MgV4AlC2 (space group No. 187), (11-20) face, 5.8 Å thick | r²SCAN | electronic density of states near the Fermi level (within about 0.2 eV) 0.669 states/eV per atom
SrAg2Si2 (space group I4/mmm), neutral Sr vacancy, 25-atom cell | PBEsol | electronic density of states near the Fermi level (within about 0.4 eV) 0.362 states/eV per atom
CsRbTlSb (space group No. 44) | PBEsol | Voigt–Reuss–Hill shear modulus 6.87 GPa | modulus of elasticity (Hill average) 17.57 GPa | VRH Poisson's ratio 0.280 | polycrystalline longitudinal sound velocity 2.033 km/s | polycrystalline transverse sound velocity 1.124 km/s | Debye temperature from elastic constants 107.6 K
Cd5HgO6 (space group No. 12), gallium-for-cadmium substitution (Ga_Cd) (site 2 of 3), 1/15 substitution | PET-MAD-S 1.6 (machine-learned potential) | substitution energy E_sub -1.59 eV
Al2Se3 (space group No. 109), neutral aluminum vacancy (V_Al), aluminum-rich, 30 atoms/cell | PBEsol | energy of formation 3.29 eV
B2 FeAl | BLYP | electronic density of states near the Fermi level (within about 0.4 eV) 1.142 states/eV per atom | spin polarisation near the Fermi level -61.55 % | maximum atom-resolved spin moment 0.706 μ_B [experiment: ordered moment = 0 μB (for Fe)]
MnTe2 (space group P-3m1), sheet, 2 layers | r²SCAN+rVV10 | electron work function 4.98 eV
Y4As3Sb (space group Cmmm), Te substituting for Sb, 1 in 4 | mBEEF (remark: doubtful: it includes the strain energy of another functional's geometry) | substitution energy E_sub -1.06 eV
V6CrGe (space group No. 200), neutral germanium antisite on the chromium site (Ge_Cr), 32 atoms/cell | r²SCAN+rVV10 | electronic density of states near the Fermi level (within about 0.4 eV) 0.909 states/eV per atom
Pd7AlGe2 (space group No. 139), neutral aluminum antisite on the germanium site (Al_Ge), 30-atom simulation cell, with respect to the elemental phases | PBEsol | energy of formation -0.43 eV
CaMnF6 (space group No. 225), gallium-for-manganese substitution (Ga_Mn), 1/4 substitution | WC | total spin magnetic moment of the cell 8 μ_B | maximum atom-resolved spin moment 2.461 μ_B
Ta2WMn (space group P4/mmm) | vdW-DF-cx | calculated VBM–CBM gap 0.00 eV